Calculated properties

Ca2PI (R-3m) by LDA => enthalpy of formation -1.64 eV/atom
NbIrSn (F-43m, no. 216) by rSCAN => enthalpy of formation -0.64 eV/atom
Rb2CsKAg4S4 (C2/m, no. 12) by HSE => enthalpy of formation -0.73 eV/atom
MgCuAgHfTe4 (I-4, no. 82) by GGA-PBEsol => enthalpy of formation -0.36 eV/atom
Sn2Si3Ge5 (R3m, no. 160) by r2SCAN-L (remark: doubtful: it includes the strain energy of another functional's geometry) => enthalpy of formation 0.09 eV/atom
AcAgOTe (P4/nmm, no. 129) by GGA-PBEsol => enthalpy of formation -1.92 eV/atom
Ge2S3 (R-3) by LDA (remark: doubtful: it includes the strain energy of another functional's geometry) => enthalpy of formation -0.24 eV/atom
Ni2AgGa2 (P-3m1, no. 164) by GGA-PBEsol => enthalpy of formation -0.16 eV/atom
La2OS2 (Ibam) by r²SCAN => enthalpy of formation -2.99 eV/atom
Li3InAl2Te6 (I-4, no. 82) by PET-MAD-S 1.6 (machine-learned potential) => enthalpy of formation -0.85 eV/atom
Fr2Rb2CuAg3Te4 (Cm) by SCAN+rVV10 (remark: doubtful: it includes the strain energy of another functional's geometry) => enthalpy of formation -0.67 eV/atom
Ca4MgZnO6 (C2/m, no. 12) by LDA (remark: doubtful: it includes the strain energy of another functional's geometry) => enthalpy of formation -2.93 eV/atom
Pb3P4 (P-43m, no. 215) by r²SCAN => enthalpy of formation 0.32 eV/atom
TiPtIn (P63/mmc, no. 194) by HSE => enthalpy of formation -0.68 eV/atom
Au2CuAg2Sn (R3m, no. 160) by GGA-PBEsol => enthalpy of formation 0.14 eV/atom
stannite Cu2ZnSiSe4 by GGA-PBEsol => enthalpy of formation -0.38 eV/atom
ScIrGa (P-6m2, no. 187) by GGA-PBEsol => enthalpy of formation -0.79 eV/atom
MnCo2Pb (Fm-3m, no. 225) by GGA-PBEsol => enthalpy of formation 0.26 eV/atom
Mg2Y3In (P-3m1, no. 164) by PET-OMAD-S (machine-learned potential) => enthalpy of formation -0.28 eV/atom
cubic perovskite BaMoO3 (Pm-3m, no. 221) by r²SCAN => enthalpy of formation -2.62 eV/atom [experiment: formation enthalpy = -2.546 eV/atom (cubic perovskite, powder, 298.15 K, oxygen bomb calorimetry)]
MgY2O4 (Imma, no. 74) by r2SCAN+D3(BJ)-ATM => enthalpy of formation -3.50 eV/atom
Li2BF5 (I41/amd) by r²SCAN => enthalpy of formation -3.15 eV/atom
bixbyite Al2O3 by r²SCAN => enthalpy of formation -3.27 eV/atom [experiment: Al2O3 (α, R-3c): formation enthalpy = -1675.7 kJ/mol]
LiNaMoSe4 (I-4, no. 82) by LDA (remark: doubtful: it relaxed to a cell whose proportions differ from the given one's by over 8%) => enthalpy of formation -0.52 eV/atom
Pb2Zn2S3Se (R-3m, no. 166) by GGA-PBEsol => enthalpy of formation -0.47 eV/atom
HfNbV2C4 (Pmm2, no. 25) by r²SCAN => enthalpy of formation -0.67 eV/atom
ScGe2NbO8 (I-4, no. 82) by GGA-PBEsol => enthalpy of formation -2.41 eV/atom
SrMoO4 (R-3m) by r²SCAN => enthalpy of formation -2.37 eV/atom [experiment: SrMoO4 (I41/a): formation enthalpy = -369.8 kcal/mol (298 K)]
In4AlBi4Sb (P1, no. 1) by HSE (remark: doubtful: it includes the strain energy of another functional's geometry) => enthalpy of formation -0.09 eV/atom
CaFe2Si2N (I4/mmm) by HSE => enthalpy of formation -0.45 eV/atom
TiCuIn (P63/mmc) by GGA-PBEsol => enthalpy of formation -0.13 eV/atom
Ta2V3Mn (R-3m, no. 166) by MACE-MPA-0 (machine-learned potential) => enthalpy of formation -0.23 eV/atom